First-principles data

Task: estimate the DFT-PBEsol result for ordered ZrGe0.5Si0.5O4 in I-4, tetragonal (+2% (100) biaxial strain).
Answer: conduction-band effective mass 1.35 m_e

Experimentally, unstrained MgGeO3 (Pbca) has an optical gap of 5.68 eV (polycrystal, 295 K, diffuse reflectance).
Task: estimate the DFT-PBE result for MgGeO3 in C2/m, monoclinic (biaxially strained by +3% in the (001) plane, cell otherwise fixed).
Answer: calculated band-gap energy 2.19 eV

Q: What does DFT-PBEsol give for Mn2CoNiP2 in Pmn21, orthorhombic?
A: The volume is 10.9 A^3/atom.

Task: estimate the DFT (LDA) result for InGaSb2 in P3m1.
Answer: lowest Γ-point phonon frequency excluding acoustic modes (imaginary reported as negative) 31.96 cm-1

Task: estimate the PET-OMat-S (machine-learned potential) result for Pt4Bi7Sb in R3.
Answer: volume 26.2 A^3/atom

Q: What does DFT (LDA) give for CoAl in R-3m, rhombohedral (ferromagnetic)?
A: The mean density of states in a window of roughly ±0.4 eV centred on EF is 1.027 states/eV per atom, the spin polarization P close to the Fermi level is -18.25 % and the largest atomic spin magnetic moment is 0.459 Bohr magnetons.

Q: What does DFT-PBEsol give for ordered Hf0.5Ti0.5VO4 in Pm, monoclinic?
A: The mean density of states in a window of roughly ±0.4 eV centred on EF is 0.225 states/eV per atom, the spin polarization P close to the Fermi level is 74.14 % and the largest atomic spin magnetic moment is 1.009 Bohr magnetons.

Q: What does DFT-r2SCAN give for MoZr2TiSi8 in Amm2, orthorhombic (+3.6% shear, axes [100] and [001])?
A: The mean nearest-neighbour (NN) spacing is 2.505 angstrom, the min. Si–1NN distance is 2.350 angstrom and the maximum first-shell Si–neighbour separation r_max is 3.200 angstrom.

Q: What does HSE06@PBE give for Mg2AsI in R3m, rhombohedral (+3% (0001) biaxial strain)?
A: The calculated minimum direct energy gap is 1.424 eV.

Q: What does DFT-PBE give for Ba2SnRuO6 in P4/mmm, tetragonal (remark: doubtful)?
A: The net magnetization is 0.19 μB per atom.

Q: What does PBE+D3(BJ) give for BiSeS in C2/m, monoclinic?
A: The conduction-band effective mass is 0.25 m_e.

Q: What does TPSS give for VNbMo2 in P2/m?
A: The mean density of states in a window of roughly ±0.2 eV centred on EF is 0.714 states/eV per atom and the Fermi-surface average of vF is 5.336 10⁵ m/s.

Task: estimate the PET-OMat-S (machine-learned potential) result for GeSiO4 in P21 (+2.25% shear strain between [001] and [010]).
Answer: elastic strain energy 1.357 meV per atom and shear stress σs 1.225 GPa

Task: estimate the DFT-PBEsol result for a free-standing 2D crystal of TiPBr (uniaxial strain εyy = -1.5%, y in-plane and ⊥ shortest lattice vector).
Answer: in-plane strain perpendicular to the loading direction 0.175 %

Task: estimate the DFT-PBEsol result for ZrVSe4 in Pc.
Answer: volume 21.2 A^3/atom

Task: estimate the DFT-PBEsol result for Li2SnF6 in P-31m, trigonal (+1% [11-20] uniaxial strain).
Answer: calculated minimum direct energy gap 4.929 eV

Q: What does DFT-r2SCAN give for ordered Si0.5Ge0.5 in I-4m2, tetragonal?
A: The volume is 16.9 A^3/atom.

Q: What does DFT-PBEsol give for Ag4PdCuSn2 in Pm, monoclinic (-1.5% (001) biaxial strain)?
A: The cell parameter a is 4.914 angstrom, the lattice constant b is 4.580 angstrom, the lattice parameter c is 5.985 angstrom, the calculated density is 10.34 g cm⁻³, the mean nearest-neighbour (NN) spacing is 2.791 angstrom and the min. Sn–1NN distance is 2.787 angstrom.

Q: What does DFT-PBE give for Ba2Hf2P3Br3 in P-6m2 (on the lattice of Ba2Hf2P3Cl3)?
A: The calculated band-gap energy is 0.00 eV.

Task: estimate the PET-MAD-S 1.6 (machine-learned potential) result for layered hexagonal ScN (-3% [0001] uniaxial strain).
Answer: elastic strain energy 14.29 meV per atom and σ_uniaxial (tensile > 0) -11.96 GPa

Task: estimate the DFT-PBE result for LuSi2NbO8 in I-4m2, tetragonal.
Answer: hole effective mass (harmonic mean over directions) 3.537 m_e, Hill shear modulus 94.56 GPa, E_VRH 244.5 GPa, C11 365.1 GPa and C12 54.35 GPa

Q: What does DFT-PBE give for ordered Cd0.25Zn0.75S0.5Se0.5 in Cmm2, orthorhombic (+1.6% (100) biaxial strain)?
A: The conduction-band effective mass is 0.11 m_e.

Q: What does DFT-PBEsol give for Sr2CaMoO6 in Fm-3m, cubic (at 1.5 GPa) (remark: without LO-TO splitting)?
A: The highest-frequency Γ mode without LO–TO splitting is 866 cm-1.

Task: estimate the DFT-PBEsol result for Au3Ag3Sn2 in Pm.
Answer: calculated band-gap energy 0.00 eV

Q: What does PET-OMat-S+D3(BJ) (machine-learned potential) give for Rb3HI2 in P4/mmm (remark: without LO-TO splitting)?
A: The highest-frequency Γ mode without LO–TO splitting is 555 cm-1.

Q: What does r²SCAN0 give for Ge2SbAlTe5 in P3m1, trigonal (+2% (0001) biaxial strain)?
A: The calculated band-gap energy is 0.96 eV.

Task: estimate the DFT-PBEsol result for N-phase NaNbO3 (+2.4% (0001) biaxial strain).
Answer: elastic strain energy 9.084 meV per atom and mean in-plane stress σ∥ (positive = tensile) 5.196 GPa

Task: estimate the DFT-PBEsol result for MgSO in R3m, rhombohedral (-0.8% (0001) biaxial strain).
Answer: cell parameter a 3.527 angstrom, lattice parameter c 11.92 angstrom, calculated density 2.806 g cm⁻³, mean nearest-neighbour (NN) spacing 1.878 angstrom, min. O–1NN distance 1.719 angstrom and maximum first-shell O–neighbour separation r_max 1.719 angstrom

Q: What does PBE+U give for CuCrSi2O6 in C222, orthorhombic?
A: The largest atomic spin magnetic moment is 3.080 Bohr magnetons.

Task: estimate the DFT (LDA) result for CdGa2O4 in Cc, monoclinic.
Answer: hole effective mass (harmonic mean over directions) 0.875 m_e

Q: What does DFT-PBE give for tetragonal perovskite PbTiO3 (-1% (001) biaxial strain)?
A: The out-of-plane strain ε⊥ for the (001) orientation is 1.968 %.

Experimentally, GeS (amorphous) has a density of 3.31 g/cm³ (freshly precipitated powder).
Q: What does DFT-PBE give for GeS in R3m, rhombohedral?
A: The calculated density is 4.129 g cm⁻³, the mean nearest-neighbour (NN) spacing is 2.553 angstrom, the cell parameter a is 3.810 angstrom and the mean bond length between the S site and its 3 nearest neighbours is 2.553 angstrom.